{"formula": "octalithium plumbate", "sg": "R-3", "case": "-1% isotropic strain within the (11-20) plane", "xc": "HSE06@PBE", "calculated E_g [eV]": 4.11}
{"formula": "cupric telluride", "sg": "P6₃/mmc", "xc": "r2SCAN+D3(BJ)", "calculated E_g [eV]": 0.00}
{"formula": "TaW₃Si₈", "sg": "Pmmm", "case": "+1% isotropic strain within the (001) plane", "xc": "SevenNet-l3i5 (machine-learned potential)", "energy relative to the unstrained structure [meV/atom]": 3.612, "average in-plane normal stress (+ tensile, − compressive) [GPa]": 4.110}
{"formula": "hexagonal FeTe", "sg": "P63/mmc", "xc": "PBEsol", "atomic volume [A^3/atom]": 17.3, "measured": "volume = 17.67 Å³/atom (diffraction)"}